DFT results

MgY<sub>2</sub>O<sub>4</sub> (Fd-3m, #227); DFT-LDA; mean electronic dielectric constant ε<sub>∞</sub> 3.747; long-wavelength index of refraction (isotropic average) 1.936; refractive index difference n<sub>e</sub> − n<sub>o</sub> 0.000
Mn (R-3m), -2% biaxial strain in the (0001) plane; PET-OMAD-S (machine-learned potential); V/N 10 A^3/atom; vs experiment: unstrained Mn (I-43m): volume = 12.21 Å³/atom (298 K, diffraction)
CoNiCu (P3m1, #156); WC; magnetization M 0.7 μB/atom
Mg<sub>2</sub>CdO<sub>3</sub> (P-3m1, #164); r2SCAN meta-GGA; a 3.080 angstrom; c 7.702 angstrom; mass density 5.486 g/cc; average distance from each atom to its closest neighbor 2.158 angstrom